First-principles data

crystal  symmetry  case  functional  result  experimental value
SrZnO$_{2}$  P3m1, trigonal  at 0.5 GPa  PBE  G$_{H}$ 8.86 GPa; Hill-averaged Young's modulus 25.56 GPa; elastic stiffness constant C$_{11}$ 86.00 GPa; elastic stiffness constant C$_{12}$ 62.74 GPa; elastic stiffness constant C$_{13}$ 63.97 GPa  -
LaPt$_{2}$Zn  P6$_{3}$/mmc, hexagonal  -  MACE-MPA-0 (machine-learned potential)  G$_{H}$ 39.89 GPa; Hill-averaged Young's modulus 108.1 GPa; elastic stiffness constant C$_{11}$ 199.6 GPa; elastic stiffness constant C$_{12}$ 100.4 GPa; elastic stiffness constant C$_{13}$ 86.21 GPa; elastic stiffness constant C$_{33}$ 182.0 GPa  -
cubic SrHfO3  Pm-3m  -  r2SCAN  G$_{H}$ 109.8 GPa; Hill-averaged Young's modulus 273.8 GPa; elastic stiffness constant C$_{11}$ 376.5 GPa; elastic stiffness constant C$_{12}$ 81.84 GPa; elastic stiffness constant C$_{44}$ 90.07 GPa  SrHfO3 (Pnma): Young's modulus = 219.8 GPa (polycrystal); SrHfO3 (orthorhombic perovskite, Pnma): shear modulus = 87.9 GPa (ceramic, 298 K, 91% dense, ultrasonic pulse-echo)
CsCl-type NiTi  -  -  MEAM (force field)  G$_{H}$ 56.84 GPa; Hill-averaged Young's modulus 150.5 GPa; elastic stiffness constant C$_{11}$ 186.8 GPa; elastic stiffness constant C$_{12}$ 120.1 GPa; elastic stiffness constant C$_{44}$ 81.27 GPa; Hill-averaged Poisson ratio 0.324  Young's modulus = 83 GPa (austenite, approximate value), C11 = 180 GPa (B2), C12 = 150 GPa (B2), C44 = 40 GPa (B2), Poisson's ratio = 0.33 (austenite); NiTi (phase not stated): shear modulus = 27 GPa (parent (austenite) phase)
CaZr$_{2}$Pb$_{2}$  P4/nmm, tetragonal  -  MACE-MPA-0 (machine-learned potential)  G$_{H}$ 16.98 GPa; Hill-averaged Young's modulus 45.98 GPa; elastic stiffness constant C$_{11}$ 57.21 GPa; elastic stiffness constant C$_{12}$ 52.99 GPa; elastic stiffness constant C$_{13}$ 38.54 GPa; elastic stiffness constant C$_{33}$ 102.9 GPa  -
FeCo$_{3}$Ni  Cm, monoclinic  -  EAM (force field)  G$_{H}$ 57.93 GPa; Hill-averaged Young's modulus 155.7 GPa; Hill-averaged Poisson ratio 0.344; polycrystalline longitudinal elastic wave velocity v$_{l}$ 5.294 km s⁻¹; polycrystalline shear wave velocity 2.584 km s⁻¹; θ$_{D}$^el 386.8 K  -
HfNbTi$_{2}$O$_{8}$  Pmmm, orthorhombic  -  MACE-MPA-0 (machine-learned potential)  G$_{H}$ 82.68 GPa; Hill-averaged Young's modulus 218.4 GPa  -
Sn3Si5  R3m  -  PET-OMat-S (machine-learned potential)  G$_{H}$ 38.05 GPa; Hill-averaged Young's modulus 93.96 GPa; elastic stiffness constant C$_{11}$ 113.7 GPa; elastic stiffness constant C$_{12}$ 34.87 GPa; elastic stiffness constant C$_{13}$ 26.81 GPa; elastic stiffness constant C$_{33}$ 127.4 GPa  -
Ru$_{9}$Rh  P$\bar{6}$m2, hexagonal  -  PET-OMat-S (machine-learned potential)  G$_{H}$ 166.6 GPa; Hill-averaged Young's modulus 419.3 GPa; elastic stiffness constant C$_{11}$ 525.0 GPa; elastic stiffness constant C$_{12}$ 170.9 GPa; elastic stiffness constant C$_{13}$ 157.7 GPa; elastic stiffness constant C$_{33}$ 583.8 GPa  -
Ni$_{2}$Cu$_{3}$Al  Pm, monoclinic  -  PET-OMat-S (machine-learned potential)  G$_{H}$ 59.52 GPa; Hill-averaged Young's modulus 157.9 GPa  -
ordered W$_{0.25}$Mo$_{0.75}$S$_{2}$  P$\bar{6}$m2, hexagonal  -  PET-OMat-S+D3(BJ) (machine-learned potential)  G$_{H}$ 37.17 GPa; Hill-averaged Young's modulus 92.32 GPa; elastic stiffness constant C$_{11}$ 219.7 GPa; elastic stiffness constant C$_{12}$ 54.80 GPa; elastic stiffness constant C$_{13}$ 11.04 GPa; elastic stiffness constant C$_{33}$ 60.44 GPa  -
RbCdSb  P4/nmm  -  PET-OMAD-S (machine-learned potential)  G$_{H}$ 11.43 GPa; Hill-averaged Young's modulus 28.90 GPa; elastic stiffness constant C$_{11}$ 42.39 GPa; elastic stiffness constant C$_{12}$ 9.79 GPa; elastic stiffness constant C$_{13}$ 12.89 GPa; elastic stiffness constant C$_{33}$ 29.44 GPa  -